First-principles data

Task: estimate the DFT-PBEsol result for Ni₆PdIr₂Fe₃ (space group Pmm2, orthorhombic) (+2.4% (001) biaxial strain, out-of-plane dimension fixed).
Answer: mean distance to the nearest neighbour 2.542 Å, shortest distance from Ni to its first shell of neighbours 2.484 Å and longest distance from Ni to its first shell of neighbours 2.656 Å

Task: estimate the r2SCAN+D3(BJ) result for MoTiS₂Se₂ (space group P3m1, trigonal) (ε_[11-20] = -1.5%, uniaxial).
Answer: lattice constant a 3.312 Å, lattice constant c 12.52 Å, density 5.157 g/cm³, mean distance to the nearest neighbour 2.448 Å, shortest distance from S to its first shell of neighbours 2.394 Å and longest distance from S to its first shell of neighbours 2.430 Å

Task: estimate the DFT-r2SCAN result for SrBaGeS₄ (space group P2₁/m, monoclinic).
Answer: hole mass (harmonic mean over directions) 0.724 m_e

Q: What does DFT-PBEsol give for Au3Cu2 (space group P-3m1) (+3.6% uniaxial strain along [11-20])?
A: The density of states within about 0.2 eV of the Fermi level is 0.308 states/eV per atom and the uniaxial stress, positive in tension is 0.489 GPa.

Q: What does DFT-r2SCAN give for Sn₅C₄O (space group Immm, orthorhombic)?
A: The bulk modulus is 147 GPa.

Q: What does DFT-r2SCAN give for BiAlPb₂O₆ (space group I4/m, tetragonal)?
A: The energy of formation is -1.61 eV per atom.

Task: estimate the N12 result for ZnPtNbLi (space group F-43m, cubic).
Answer: volume 14.3 Å³ per atom

Task: estimate the r2SCAN+D3(BJ) result for rhombohedral Bi (space group R-3m) (+2% biaxial strain in the (10-10) plane).
Answer: density of states within about 0.2 eV of the Fermi level 0.087 states/eV per atom

Q: What does DFT-PBEsol give for ordered W₀.₅Mo₀.₅IrCo₂ (space group Amm2, orthorhombic) (+1% (001) biaxial strain, out-of-plane dimension fixed)?
A: The density of states within about 0.2 eV of the Fermi level is 0.781 states/eV per atom, the spin polarisation near the Fermi level is 6.71 %, the largest spin moment on one atom is 0.588 μB, the energy relative to the unstrained cell is 5.482 meV/atom and the mean in-plane stress, positive in tension is 6.947 GPa.

Task: estimate the HSE12s result for a 2D sheet of ordered SnSe₀.₅Te₀.₅ (under an in-plane biaxial strain of +2%).
Answer: calculated band gap 1.38 eV

Q: What does DFT (LDA) give for FeNi4Zn2Sn (space group P4/mmm) (remark: not the ground state)?
A: The lowest optical phonon at the zone centre (negative if imaginary) is 102.8 cm⁻¹.

Q: What does N12 give for ordered MgS₀.₂₅Se₀.₅Te₀.₂₅ (space group Aem2, orthorhombic)?
A: The volume is 26.3 Å³ per atom.

Task: estimate the DFT-r2SCAN result for Mo₂NiSi₂ (space group C2/m, monoclinic).
Answer: density 7.698 g/cm³, mean distance to the nearest neighbour 2.309 Å, lattice constant a 9.683 Å, lattice constant b 3.521 Å, lattice constant c 8.887 Å and β of the conventional cell 119.1 °

Task: estimate the revTPSS result for GaBP₂ (space group R3m, rhombohedral).
Answer: mean electron mass 0.35 electron masses

Q: What does DFT-r2SCAN give for CoMnV₆ (space group Cmmm, orthorhombic) (at 5 gigapascals)?
A: The lattice constant a is 5.764 Å, the lattice constant b is 17.29 Å, the lattice constant c is 5.765 Å, the density is 7.275 g/cm³, the mean distance to the nearest neighbour is 2.486 Å and the shortest distance from V to its first shell of neighbours is 2.476 Å.

Q: What does DFT-r2SCAN give for Pd₄Mn (space group P-1, triclinic) (ε = +1% along [010], all other strain components zero)?
A: The mean distance to the nearest neighbour is 2.754 Å, the shortest distance from Pd to its first shell of neighbours is 2.753 Å and the longest distance from Pd to its first shell of neighbours is 2.796 Å.

Task: estimate the DFT-r2SCAN result for Tl₃PoF (space group Pm-3m, cubic).
Answer: density 9.304 g/cm³, mean distance to the nearest neighbour 2.877 Å, lattice constant a 5.315 Å and mean distance from the Tl site to its 2 nearest neighbours 2.657 Å

Q: What does MACE-MPA-0 (machine-learned potential) give for Ni₄Cu₃W (space group I4/mmm, tetragonal)?
A: The energy of formation is 0.03 eV per atom.

Q: What does DFT-r2SCAN give for OsCaF₆ (space group R-3m, rhombohedral)?
A: The energy of formation is -2.68 eV per atom.

Q: What does DFT-PBEsol give for Al₃PtTi₂ (space group R-3m, rhombohedral)?
A: The density of states within about 0.2 eV of the Fermi level is 0.957 states/eV per atom.

Q: What does revTPSS give for CdGeN₂ (space group R-3m, rhombohedral)?
A: The density of states within about 0.2 eV of the Fermi level is 0.173 states/eV per atom and the mean Fermi velocity is 2.588 10⁵ m/s.

Q: What does GFN1-xTB (tight binding) give for CSi₄ (space group I4₁/amd, tetragonal)?
A: The elastic constant C44 is 77.51 GPa, the Poisson's ratio (Hill average) is 0.283, the Vickers hardness (empirical estimate) is 9.143 GPa, the longitudinal speed of sound in a polycrystal is 9.105 km/s, the transverse speed of sound in a polycrystal is 5.010 km/s and the elastic Debye temperature is 645.0 K.

Q: What does DFT-r2SCAN give for AcLi₂NaP₂ (space group P-3m1, trigonal)?
A: The hole mass (harmonic mean over directions) is 0.455 m_e.

Q: What does PET-OMat-S (machine-learned potential) give for NiYb₂BaO₅ (space group Immm, orthorhombic) (ε_[001] = -0.75%, uniaxial)?
A: The volume is 13.4 Å³ per atom.
Measurements on unstrained NiYb2BaO5 (Immm) find a volume of 13.11 Å³/atom (diffraction).

Task: estimate the SevenNet-0+D3(BJ) (machine-learned potential) result for SnP₂O₆F₂ (space group P-3, trigonal).
Answer: elastic constant C44 11.04 GPa and Poisson's ratio (Hill average) 0.152

Task: estimate the DFT-HSE06 result for TiAl3-type Pd₃V.
Answer: calculated band gap 0.00 eV

Task: estimate the MACE-MPA-0 (machine-learned potential) result for KLuO2 (space group P63/mmc) (at 10 GPa).
Answer: volume 14.1 Å³ per atom

Task: estimate the r2SCAN+SOC result for CuPd₂Co₂ (space group I4mm, tetragonal).
Answer: density of states within about 0.2 eV of the Fermi level 0.738 states/eV per atom, largest spin moment on one atom 1.995 μB and largest orbital moment on one atom, in size 0.093 μB

Q: What does DFT-PBEsol give for Ba2CoNaN (space group P4/mmm)?
A: The energy of formation is -0.20 eV per atom.

Task: estimate the MACE-MPA-0 (machine-learned potential) result for Rh₃Ta₂Y₂ (space group R-3m, rhombohedral).
Answer: volume 21.5 Å³ per atom

Q: What does DFT-r2SCAN give for CoTi₃S₆ (space group R3, rhombohedral) (R3-ordered, unlike-pair fraction 55%)?
A: The net moment is 0.21 μB per atom.
In the lab, CoTi3S6 (phase not stated) shows a saturation moment per atom of 0.05 μB (saturation moment, per intercalated metal atom).

Q: What does revTPSS give for ε-Bi₂O₃?
A: The calculated band gap is 2.36 eV.
As measured, Bi2O3 (α) has a band gap of 2.85 eV (indirect).